DFT results

Calculations on IrNb9Se20 [P-1] with r2SCAN+rVV10 yield a cell volume per atom of 22.3 Å^3/atom.

With r2SCAN+DMFT at 600 K with J = 1 eV and a fixed double counting, paramagnetic, we obtain for Mn4FeSi3 [P-31m] (j: 1.0, double counting: fixed, kelvin: 600) a PM-state E_gap (DMFT) of 0.0 eV, a largest long-time local moment (z component, paramagnetic DMFT) of 2.90 μB and a maximum DMFT instantaneous local moment √⟨m_z²⟩ of 3.22 μB.

With PET-MAD, by classical dynamics, we obtain for PaRu2Al [P4/mmm] (temperature: 1600) a mean αL (300–1600 K) from uMLIP molecular dynamics of 10.5 ppm/K.

Calculations on a (110)-oriented Na2SiN2 surface [Ibam] with r²SCAN yield an ionization energy of 2.04 eV.

Calculations on monoclinic AlNbO4 with DD-r2SCANH with spin-orbit coupling yield a theoretical bandgap of 6.28 eV.

With the study of adsorption in HSE06+D4 (starting from r2SCAN's structures), we obtain for a (122)-oriented Ti3Nb2MoB4 surface [Amm2] a CO adsorption energy (HSE06+D4) of -3.188 eV.

Calculations on α-MnS [Fm-3m] with r2SCAN+U+rVV10 yield a mass density of 4.11 g/cm^3 and a decomposition energy (negative if stable) of -95 meV/atom. Measurements on it find a density of 3990 kg/m³ (298 K).

With r²SCAN, we obtain for PdAl3 [P21/m] a mass density of 4.99 g/cm^3, a decomposition energy (negative if stable) of 46 meV/atom, a cohesive energy of the solid of 4.18 eV per atom and a DOS at EF of 0.28 per eV per atom. Experimentally, PdAl3 (phase not stated) has a density of 4.583 g/cm³ (X-ray).

Calculations on the (001) surface of RbLiS [P4/nmm] with r²SCAN yield an E_surf of 0.15 J m⁻².

Calculations on La3IrPt [R3] with r²SCAN yield a cell volume per atom of 27.4 Å^3/atom.

Calculations on SrNiHf7O16 [P1] with r²SCAN yield a cell volume per atom of 12.4 Å^3/atom.

With r2SCAN, against HSE06's band edges, we obtain for a Ru substitutional on Mo (Ru_Mo) in Nb2MoO8 [P1] a donor ionization energy of 2.06 eV, a defect acceptor level above the valence band edge of 1.74 eV, a distance of the deepest charge transition level from the closer band edge of 1.56 eV, a defect-related photoluminescence (PL) peak energy of 1.01 eV and a classical energy barrier to non-radiative capture at the defect of 0.35 eV.

With r²SCAN, we obtain for a (100)-oriented xenotime-type ErAsO4 surface an E_surf of 0.73 J m⁻².

With optB86b-vdW, we obtain for BS [R3m] a cell volume per atom of 13.7 Å^3/atom.

With rev-vdW-DF2, we obtain for silver subfluoride (Ag2F) [P-3m1] a cell volume per atom of 14.9 Å^3/atom. Experimentally, Ag2F (P-3m1) has a volume of 14.56 Å³/atom (diffraction).

With r²SCAN, we obtain for CaCuAs2O7 [P21/c] a G of 40 GPa and a Young's modulus E of 104 GPa.

Calculations on alpha-B6O with r2SCAN+rVV10 yield a bulk modulus K of 238 GPa. In experiments on it, the bulk modulus is 181 GPa.

Calculations on a (201)-oriented Ba2SnSb3 surface [Pnma] with r2SCAN+rVV10 yield a work function Φ of 3.73 eV.

With r2SCAN+rVV10, we obtain for CaSc4O6 [Cmcm] a bulk modulus K of 167 GPa.

With r²SCAN, we obtain for Ba2In7Ge [P-4m2] a cell volume per atom of 29.6 Å^3/atom.

With r2SCAN+rVV10, we obtain for a neutral O vacancy (V_O) in AgC2O2 [P21/c] (μ_O at the O-rich limit) an E_form of 2.97 eV.

Calculations on a (11-1)-oriented Zr5S2 surface [C2/c] with r2SCAN+rVV10 yield a work function Φ of 3.37 eV.

With r2SCAN0, we obtain for Ca6ZrO8 [Fm-3m] a ΔHf of -3.34 eV per atom.

With DD-RSH-CAM, we obtain for DyBiSe3 [Pnma] (remark: 4f levels left out) a theoretical difference between the lowest direct and fundamental band gaps (E_dir − Eg) in DD-RSH-CAM of 0.02 eV.